DFT results

CHGNet 0.3.0 (machine-learned potential) predicts that MoS3 in Imma (-1% biaxial strain in the (001) plane) has a min. optical phonon freq. at Γ (imag. as negative) of -200.4 cm-1. MACE-MPA-0 (machine-learned potential) gives tetragonal Ti4TaRu3Al2 in P4mm, tetragonal a G_VRH of 60.31 GPa, a Hill-averaged Young's modulus of 160.1 GPa, a second-order elastic constant C11 of 271.5 GPa, a second-order elastic constant C12 of 112.9 GPa, a second-order elastic constant C13 of 130.3 GPa and a second-order elastic constant C33 of 154.3 GPa. SevenNet-0 (machine-learned potential) predicts that tetragonal SbPO5 in P4/nmm, tetragonal has a G_VRH of 80.67 GPa, a Hill-averaged Young's modulus of 204.1 GPa, a second-order elastic constant C11 of 316.2 GPa, a second-order elastic constant C12 of 74.42 GPa, a second-order elastic constant C13 of 52.39 GPa and a second-order elastic constant C33 of 312.8 GPa. GW (G0W0@PBEsol) gives Rb2SBr4 in I4/mmm a theoretical E_g (direct) of 4.119 eV. r2SCAN predicts that monoclinic AuAl2S3I in Cm, monoclinic has a theoretical E_g (direct) of 1.832 eV. HSE06 predicts that Ca2Bi3 in Immm (remark: without LO-TO splitting) has a highest optical phonon frequency at Γ of 175 cm-1. BLYP+D3(BJ) predicts that trigonal CaBi2O6 in P-31m, trigonal (remark: doubtful: it relaxed to a cell whose proportions differ from the given one's by over 8%) has a mean atomic volume of 15 Å³/atom. evGW@r2SCAN predicts that tetragonal ordered Cs0.25K0.25Rb0.5MgP in I4mm, tetragonal (under biaxial strain of +2% in the (100) plane) has a theoretical VBM–CBM gap of 2.7 eV. PBEsol predicts that cubic Ba2ZrPbO6 in Fm-3m, cubic (under uniaxial strain of -0.5% in the [111] direction) has an ε_s of 50. PBEsol gives RbVF3 in Pm-3m a mean atomic volume of 14 Å³/atom. Measurements on it find a volume of 14.63 Å³/atom (diffraction). PBEsol gives Ba2SrIn in P4/mmm a min. optical phonon freq. at Γ (imag. as negative) of 50.49 cm-1, a ρ_ph(300 K) in the ab plane of 53.04 μΩ·cm, an e-ph resistivity at room temperature (I ∥ c) of 134.3 μΩ·cm, an e-ph coupling constant of 0.351 and an electronic mean free path at room temperature of 5.522 nm. HSE06 predicts that SrZnWO5 in C2/c has a theoretical VBM–CBM gap of 4.1 eV. PET-OMat-S (machine-learned potential) predicts that hexagonal Hf3N in P6322, hexagonal (remark: without LO-TO splitting) has a highest optical phonon frequency at Γ of 525 cm-1. r2SCAN predicts that triclinic TaTiW8 in P-1, triclinic has a mean atomic volume of 16 Å³/atom. r2SCAN predicts that Mg4GeTe3S2 in Cm (remark: without LO-TO splitting) has a highest optical phonon frequency at Γ of 297 cm-1. r2SCAN gives triclinic RbLi2BiBr3Cl3 in P1, triclinic (under biaxial strain of -1% in the (100) plane) a min. optical phonon freq. at Γ (imag. as negative) of 37.87 cm-1, a relative permittivity ε_r (electronic contribution, averaged over directions) of 2.953 and an orientationally averaged refractive index in the long-wavelength limit of 1.718. HISS predicts that orthorhombic ordered GeS0.25Se0.5Te0.25 in Cmmm, orthorhombic (remark: doubtful: the gap is so narrow that the bands may be inverted) has a harmonic mean of the directional hole effective masses of 0.040 m_0. r2SCAN gives trigonal ReFeCo in P3m1, trigonal (remark: doubtful) a formation energy of 0.2 eV/atom. r2SCAN gives 3C-AlN a highest zone-center phonon frequency of the computed cell of 727.7 cm-1. HISS predicts that NaCl-type GaN has a mean atomic volume of 9 Å³/atom. Experimentally, GaN (P63mc) has a volume of 11.52 Å³/atom (diffraction). r2SCAN gives tetragonal Nb4Mn in I4/m, tetragonal (under biaxial strain of +2% in the (001) plane) (remark: without LO-TO splitting) a highest optical phonon frequency at Γ of 243 cm-1. PBEsol predicts that orthorhombic Au3Ag in Pmm2, orthorhombic (remark: without LO-TO splitting) has a highest optical phonon frequency at Γ of 160 cm-1. r2SCAN0 gives SnGeO4 in I41md a mean atomic volume of 10 Å³/atom. HSE06 predicts that AlB2-type YSi2 has a min. optical phonon freq. at Γ (imag. as negative) of 133.5 cm-1.